C44, by material and method

dhcp Pr (P63/mmc)
- calculated, r2SCAN: 14.3 GPa
- lab: 13.6 GPa (295 K, measured values compiled by Hearmon)

rutile MgF2 (P42/mnm)
- calculated, PBE0: 55.25 GPa
- calculated, r2SCAN+D3: 57.5 GPa
- calculated, LDA: 55.4 GPa
- calculated, r2SCANh: 57.5 GPa
- calculated, HSE06: 55.35 GPa
- lab: 55.2 GPa (single crystal, 298 K, ultrasonic pulse)
- lab: 56.5 GPa (single crystal)
- lab: 56.4 GPa (tetragonal, single crystal, 298 K)

B2 TiFe
- calculated, B3LYP: 111 GPa
- calculated, r2SCAN: 93.1 GPa
- calculated, PBE: 75.68 GPa
- calculated, PBEsol: 76.54 GPa
- calculated, LDA: 75.3 GPa
- lab: 74.9 GPa (B2 (CsCl type), ultrasonic resonance and velocity)

C40 NbSi2 (P6222)
- calculated, PBEsol: 138.2 GPa
- calculated, PBE: 133.1 GPa
- calculated, MACE-MPA-0 (machine-learned potential): 128.8 GPa
- calculated, r2SCAN: 144 GPa
- calculated, PET-MAD-S 1.6 (machine-learned potential): 146 GPa
- lab: 145.3 GPa (single crystal, resonant ultrasound spectroscopy)

α-quartz SiO2 (P3221)
- calculated, PBEsol: 52.48 GPa
- calculated, rigid-ion Morse (force field): 49.41 GPa
- calculated, LDA: 50.72 GPa
- calculated, r2SCAN: 59 GPa
- calculated, PBE: 53.43 GPa
- lab: 58.2 GPa (α-quartz, single crystal, constant electric field)
- lab: 57.94 GPa (alpha quartz, single crystal)
- lab: 58 GPa (α quartz, single crystal)
- lab: 57.9 GPa (α-quartz, 298 K, constant electric field)

C40 TaSi2 (P6222)
- calculated, PBEsol: 141.3 GPa
- calculated, PET-OMAD-S (machine-learned potential): 119.8 GPa
- calculated, r2SCAN: 149 GPa
- lab: 143.7 GPa (295 K, resonant ultrasound spectroscopy)

alpha-quartz-type GaAsO4 (P3121)
- calculated, PBE0: 31 GPa
- calculated, PBE: 28.1 GPa
- calculated, HSE06: 30.9 GPa
- calculated, LDA: 24.3 GPa
- calculated, PBEsol: 26.1 GPa
- lab: 30.7 GPa (single crystal, Brillouin spectroscopy)

Fe (Im-3m)
- calculated, PBE: 79.83 GPa
- calculated, PET-OMat-S (machine-learned potential): 98.91 GPa
- calculated, EAM (force field): 116.8 GPa
- calculated, PBEsol: 122.4 GPa
- calculated, LDA: 150.9 GPa
- lab: 116 GPa (bcc, 250 K)